First-principles data

## MnN$_2$Na$_4$S in P4/mmm, #123, neutral vacant Na site (VNa) (10-fold site), 32-atom cell
PBEsol results
maximum displacement of a host atom from its unrelaxed position: 1.209 angstrom

## aluminum (10-11) in R-3m, #166, 5.8 Å film
r2SCAN results
DOS within ~0.2 eV of E$_F$: 0.173 states/eV per atom

## manganese aluminum boride MAB phase
RPBE results
DOS within ~0.4 eV of E$_F$: 0.545 states/eV per atom
spin polarization around the Fermi energy: 19.78 %
maximum site-projected spin moment: 0.395 Bohr magnetons
expt.: ordered moment 0.71 μB (for Mn, at 1.6 K, by neutron diffraction)

## boron nitride (110) in F-43m, #216, 11.5 Å film
non-SCC DFTB+LJ (tight binding) results
surface energy γ: 1.73 J/m2

## Ta$_2$MoCo intermetallic in Fm-3m, #225, (110) surface, 4.5 Å film
PBE results
surface energy γ: 2.43 J/m2

## hafnium tantalum carbide Hf$_2$Ta$_3$C$_5$ in Immm, #71
PBE results
DOS within ~0.4 eV of E$_F$: 0.264 states/eV per atom

## ordered Al$_{0.75}$Ga$_{0.25}$Sb in P-43m, #215
PET-OMat-S (machine-learned potential) results
volume: 30.2 Å3/atom

## tantalum titanium molybdenum sulfide Ta$_2$TiMoS$_8$ in Pmm2, #25
r2SCAN+D3(BJ) results
DOS within ~0.4 eV of E$_F$: 0.560 states/eV per atom

## tungsten diselenide, Ga substituting for W (GaW) in a sheet, 1 in 12
HSE06 results
remark: doubtful: the run may have ended in a false, metastable or unconverged electronic or spin state
E$_{vac}$ − E$_{CBM}$: 4.81 eV

## In$_2$Al$_5$ intermetallic in R-3m, #166, (11-20) surface, 6.2 Å film
PBE results
remark: doubtful
DOS within ~0.2 eV of E$_F$: 0.393 states/eV per atom

## CrO3 in Ama2, N substituting for O (site 3 of 3), 1 in 24
rVV10 results
total spin moment per cell: 1 Bohr magnetons
maximum site-projected spin moment: 0.463 Bohr magnetons

## LaScNb2O8 in I-4, neutral O interstitial, 24-atom cell
PBE results
total spin moment per cell: 2 Bohr magnetons
maximum site-projected spin moment: 0.677 Bohr magnetons

## rock-salt barium selenide (110) in Fm-3m, #225, 14.1 Å film
HSE06@PBE results
E$_{vac}$ − E$_{CBM}$: 1.94 eV
expt.: BaSe (cubic, Fm-3m): electron affinity 0.95 eV (298 K)

## TiWN in P3m1
SevenNet-0 (machine-learned potential) results
bulk modulus B: 284 GPa

## aluminum nitride
HSE06@PBE results
calculated VBM–CBM gap: 5.72 eV
expt.: band gap 6.0 eV (hexagonal)

## lanthanum aluminum selenide LaAlSe$_3$ in R3c, #161
PBE results
electron effective mass: 0.70 m_0